La₂Co₇ (R3̄m) was studied in r²SCAN, where its volume equals 15.4 Å³/atom. Within r²SCAN, BaLaScOsSiO₃ (Pbcm) is found to have a volume of 17.2 Å³/atom. K₂₄Mo₁₁O₄₅ (Pm) was studied in r²SCAN, where its volume equals 18.9 Å³/atom. Within r²SCAN, TiPt5Cu4 (Cmmm) is found to have a volume of 13.7 Å³/atom. Mg5P2ON6 (Cmc21) was studied in r2SCAN+rVV10, where its volume equals 10.8 Å³/atom. Ti₂Si₃Se (Cmcm) was studied in r2SCAN+rVV10, where its volume equals 15.1 Å³/atom. Within r²SCAN, ZnBeS₂ (F4̄3m) is found to have a volume of 17.0 Å³/atom. Within r²SCAN, K₃PtO₄ (C2/m) is found to have a volume of 19.5 Å³/atom. Within r²SCAN, Sr₂ZnSi (P2₁/m) is found to have a volume of 29.5 Å³/atom. Within r2SCAN+rVV10, SrZn₁₁ (I4₁/amd) is found to have a volume of 15.7 Å³/atom. Experimentally, SrZn11 (I41/amd) has a volume of 16.61 Å³/atom (298 K, diffraction). Within r2SCAN+rVV10, Ag₂BeSnTe₄ (I4̄2m) is found to have a volume of 29.8 Å³/atom. Within r²SCAN, CsZnScSe2S (Cmcm) is found to have a volume of 27.0 Å³/atom. Within r²SCAN, Ni₃In₂Sb (P3m1) is found to have a volume of 17.1 Å³/atom. LiIn2AsTe2 (P-4m2) was studied in r2SCAN+rVV10, where its volume equals 30.9 Å³/atom. Within r²SCAN, Sr2CuSIF2 (P4/nmm) is found to have a volume of 21.4 Å³/atom. Within r2SCAN+rVV10, Ba₂HfTe₄ (Pbam) is found to have a volume of 37.5 Å³/atom.